First-principles data

Pd<sub>7</sub>InSb<sub>2</sub>As<sub>2</sub> [C2/m, #12], Ga<sub>As</sub> center, substituted fraction x = 1/8 / DFT-r2SCAN / lattice parameter a: 5.523 Å / unit cell dimension b: 5.523 Å / cell length c: 15.47 Å / avg. dopant–NN distance (5 neighbors): 2.500 Å / change in average atomic volume: -0.004 %
ordered SnS<sub>1.5</sub>Se<sub>0.5</sub> [C2, #5], Sb<sub>S</sub> center (site 2 of 2), substituted fraction x = 1/18 / DFT-PBEsol / total spin magnetic moment of the cell: 1 μ_B / maximum local spin moment: 0.280 μ_B
copper metasilicate [Pmma, #51], Cr<sub>Cu</sub> center, substituted fraction x = 1/6 / r2SCAN+rVV10 (remark: not the ground state) / calculated maximum gap around the Fermi energy: 1.238 eV / calculated highest occupied to lowest unoccupied eigenvalue gap: 0.000 eV [expt.: undoped CuSiO3 (dehydrated dioptase, R-3): band gap = 3.52 eV (powder, 300 K, UV-VIS reflectance)]
LiMgCl<sub>2</sub>Br [P2<sub>1</sub>/m, #11], (100) surface, 12.5 Å thick layer / SG4 / surface energy per unit area: 0.17 J/m²
Ti<sub>5</sub>Co<sub>6</sub>Cu [C2/m, #12], neutral V<sub>Co</sub> center (13-fold site), 24-atom supercell, elemental reference states / PET-OMat-S (machine-learned potential) / formation energy E<sub>f</sub>: 0.78 eV
Ba<sub>2</sub>GaTe<sub>4</sub> [P2<sub>1</sub>/m, #11], neutral H<sub>i</sub> center, 28-atom supercell, elemental reference states / optB88-vdW (remark: doubtful: it includes the strain energy of another functional's geometry) / formation energy E<sub>f</sub>: 1.16 eV
RhPdBi4 [P4/mmm], (101) surface, 15.4 Å film / DFT-HSE06 (remark: doubtful: it includes the strain energy of another functional's geometry) / surface energy per unit area: 0.60 J/m²
RhCo<sub>3</sub>Al<sub>4</sub> [P4/mmm, #123], neutral H<sub>i</sub> center, periodic cell with 32 atoms / DFT-PBEsol / maximum local spin moment: 0.212 μ_B
ilmenite lithium niobate, Sb<sub>Nb</sub> center, substituted fraction x = 1/8 / DD-RSH-CAM / calculated maximum gap around the Fermi energy: 6.621 eV / calculated highest occupied to lowest unoccupied eigenvalue gap: 6.621 eV [expt.: undoped LiNbO3 (R3c): band gap = 3.97 eV (optical absorption edge)]
CaTi2O4-type magnesium aluminate, H<sub>O</sub> center (next to 4 Al), substituted fraction x = 1/40 / SCAN+rVV10 / total spin magnetic moment of the cell: 1 μ_B / maximum local spin moment: 0.061 μ_B
Sb2SnTeSe4 [P1] / MS-B86bl / electron effective mass: 0.84 m_e
Pb<sub>7</sub>S<sub>5</sub>Se<sub>2</sub> [C2/m, #12], Sn<sub>Pb</sub> center (site 4 of 4), substituted fraction x = 1/21 / PET-MAD-S 1.6 (machine-learned potential) / ΔE<sub>sub</sub>: 0.60 eV
Nb3CoSb [P21/m] / DFT-PBEsol / transverse elastic wave velocity in the polycrystal: 2.668 km s⁻¹ / θ<sub>D</sub>^el: 343.9 K
copper(III) oxide [Fdd2, #43], (010) surface, 11.9 Å thick layer / DFT-HSE06 / calculated bandgap energy: 1.42 eV
TiNb<sub>2</sub>Mo<sub>3</sub> [Cmm2, #35], neutral V<sub>Nb</sub> center (next to 10 Nb and 4 Ti), periodic cell with 24 atoms / DFT-r2SCAN / D(E) averaged from about 0.4 eV below to about 0.4 eV above E<sub>F</sub>: 0.879 states/eV per atom
Bi<sub>3</sub>SbV<sub>4</sub>O<sub>16</sub> [P2, #3] / DFT-HSE06 / ΔH<sub>f</sub>: -1.98 eV per atom
Ag<sub>7</sub>Al [P-1, #2] / rMS-RPBEl / D(E) averaged from about 0.4 eV below to about 0.4 eV above E<sub>F</sub>: 0.273 states/eV per atom
ordered In<sub>0.375</sub>Ga<sub>0.125</sub>Al<sub>0.5</sub>Sb<sub>0.375</sub>As<sub>0.625</sub> [Pm, #6] / DFT-HSE06 / ΔH<sub>f</sub>: -0.38 eV per atom
L12 FePd<sub>3</sub>, Ni<sub>Fe</sub> center, with 12.5% nickel / DFT-PBEsol / D(E) averaged from about 0.4 eV below to about 0.4 eV above E<sub>F</sub>: 1.062 states/eV per atom / spin polarization P close to the Fermi level: -42.80 % / maximum local spin moment: 3.310 μ_B
TiNbGe [I4/mmm], (100) surface, 11.2 Å film / DFT-HSE06 / WF: 3.91 eV
FePd<sub>2</sub>O<sub>6</sub> [P-31m, #162], isolated sheet, 1-layer slab / v2-sregTM / maximum local spin moment: 1.776 μ_B
Ir3Ni [P4/mmm] / DFT-PBEsol / cell volume per atom: 13.2 Å³ per atom
SrMg<sub>2</sub>H<sub>6</sub> [P4/mmm, #123] / HISS / calculated maximum gap around the Fermi energy: 4.264 eV / calculated highest occupied to lowest unoccupied eigenvalue gap: 4.264 eV
Sn3Cl8 [P21/c] / BEEF-vdW (remark: doubtful: it includes the strain energy of another functional's geometry) / ΔH<sub>f</sub>: -1.07 eV per atom
SrNiGa<sub>3</sub> [I4mm, #107], (100) surface, 4.3 Å thick layer / DFT-PBEsol / WF: 3.40 eV
Cs<sub>4</sub>Sb<sub>2</sub>O<sub>5</sub> [Cm, #8], neutral V<sub>Cs</sub> center (site 4 of 4), 44-atom supercell, elemental reference states / TM (remark: doubtful: it includes the strain energy of another functional's geometry) / formation energy E<sub>f</sub>: 3.72 eV
RhCo2NiAg2 [P1] / DFT-PBEsol (remark: doubtful: the reference from which the result counts may be unsound) / energy relative to the composition-weighted average of RhCo<sub>3</sub>Ag<sub>2</sub> and RhNi<sub>3</sub>Ag<sub>2</sub> in their Cm forms: 5.402 meV per atom
NiAgIn<sub>2</sub> [Imm2, #44], (010) surface, 6.5 Å thick layer / DFT-PBEsol (remark: doubtful: the cell's symmetry or starting geometry may have kept it from a lower structure) / surface energy per unit area: 1.02 J/m²
Rh2O3(II)-type alumina, In<sub>Al</sub> center, substituted fraction x = 1/16 / r2SCAN+rVV10 / calculated maximum gap around the Fermi energy: 5.682 eV / calculated highest occupied to lowest unoccupied eigenvalue gap: 5.682 eV [expt.: undoped Al2O3 (phase not stated): band gap = 8.8 eV (direct)]
Sr<sub>3</sub>ZnIn [Cmcm, #63], (001) surface, 11.3 Å thick layer / DFT-HSE06 / D(E) averaged from about 0.2 eV below to about 0.2 eV above E<sub>F</sub>: 0.475 states/eV per atom
HfS2Se2Ta [P-3m1, no. 164] / r2SCAN+D3(BJ) / lattice parameter a: 3.557 Å / cell length c: 12.15 Å
Hf2V3Fe [R-3m], neutral Hf vacancy, 24-atom cell / DFT-PBEsol / D(E) averaged from about 0.4 eV below to about 0.4 eV above E<sub>F</sub>: 1.239 states/eV per atom